Computed values

Calculations on bcc Rb (under biaxial strain of +1.6% in the (111) plane) with vdW-DF-cx yield a volume of 73.7 Å³ per atom. As measured, unstrained Rb (Im-3m) has a volume of 87.10 Å³/atom (5 K, diffraction).
Calculations on quartz (SiO₂) [P3₁21, No. 152] (under biaxial strain of -0.5% in the (0001) plane) with Tersoff (force field) yield a volume of 13.7 Å³ per atom. As measured, unstrained SiO2 (P3221) has a volume of 13.03 Å³/atom (diffraction).
Calculations on Cu3Au-type NbIr₃ with DFT-r2SCAN yield a volume of 14.8 Å³ per atom. As measured, it has a volume of 14.72 Å³/atom (diffraction).
With r²SCAN+rVV10, we obtain for clausthalite (PbSe) a volume of 28.8 Å³ per atom. When it is measured, the volume is 28.45 Å³/atom (120 K, diffraction).
Calculations on wurtzite AlN (under biaxial strain of +0.5% in the (10-10) plane) with MEAM (force field) yield a volume of 10.5 Å³ per atom. In the lab, unstrained AlN (P63mc) shows a volume of 10.43 Å³/atom (diffraction).
With DFT-PBE, we obtain for AlB2-type TiB₂ (at a pressure of 1.5 GPa) a volume of 8.5 Å³ per atom. Experimentally, TiB2 (P6/mmm) at ambient pressure has a volume of 8.55 Å³/atom (diffraction).
With SCAN, we obtain for ordered Sn₀.₂₅Si₀.₇₅O₂ [Immm, No. 71] a volume of 8.8 Å³ per atom.
Calculations on GaAl2N3 [I4/mmm] (-0.75% biaxial strain in the (100) plane) with DFT-PBEsol yield a volume of 8.6 Å³ per atom.
With PET-MAD-S 1.6 (machine-learned potential), we obtain for zinc blende GaSb a volume of 28.9 Å³ per atom.
Calculations on rock salt HfN (at a pressure of 10 GPa) with DFT (LDA) yield a volume of 10.8 Å³ per atom. In the lab, HfN (Fm-3m) at ambient pressure shows a volume of 11.53 Å³/atom (diffraction).
Calculations on beta-BaCu₂S₂ with PET-OMat-S+D3(BJ) (machine-learned potential) yield a volume of 18.4 Å³ per atom. When BaCu2S2 (Pnma) is measured, the volume is 19.51 Å³/atom (diffraction).
With SCC-DFTB (tight binding), we obtain for C [Fd-3m] (+0.8% biaxial strain in the (001) plane) a volume of 5.7 Å³ per atom. Experiment gives unstrained C (Fd-3m) a volume of 5.67 Å³/atom (293 K, diffraction).
Calculations on MgGeN2 [P3m1] (+0.8% biaxial strain in the (0001) plane) with DFT-PBEsol yield a volume of 12.1 Å³ per atom.
With BLYP+D3(BJ), we obtain for hexagonal Li₃Sb a volume of 17.2 Å³ per atom. When it is measured, the volume is 19.88 Å³/atom (diffraction).
With DFT-PBEsol, we obtain for ZrVC [R3m, No. 160] a volume of 13.5 Å³ per atom.
Calculations on AlBP2 [P3m1] (-0.5% biaxial strain in the (11-20) plane) with PET-OMat-S (machine-learned potential) yield a volume of 16.0 Å³ per atom.
Calculations on PtAu [P4/mmm] with DFT-PBEsol yield a volume of 15.9 Å³ per atom.
With DFT-r2SCAN, we obtain for Ta₂Mo₃ [R-3m, No. 166] a volume of 16.5 Å³ per atom.
Calculations on AgAl₃ [I4/mmm, No. 139] with EAM (force field) yield a volume of 16.7 Å³ per atom.
With DFT-r2SCAN, we obtain for KSe₃Br [R3m, No. 160] a volume of 35.3 Å³ per atom.
Calculations on Al₂Cu [P-3m1, No. 164] with rVV10 yield a volume of 14.8 Å³ per atom. In the lab, Al2Cu (I4/mcm) shows a volume of 14.96 Å³/atom (diffraction).
Calculations on zinc blende Sn₀.₅Ge₀.₅ (under biaxial strain of -3% in the (001) plane) with DFT-PBEsol yield a volume of 27.6 Å³ per atom.
Calculations on Ti [Fm-3m] (at 12 GPa) with DFT-PBE yield a volume of 15.8 Å³ per atom. Measurements on Ti (P63/mmc) at ambient pressure find a volume of 17.64 Å³/atom (diffraction).
With DFT-PBE, we obtain for GaAl₂PSb₂ [Cm, No. 8] a volume of 26.7 Å³ per atom.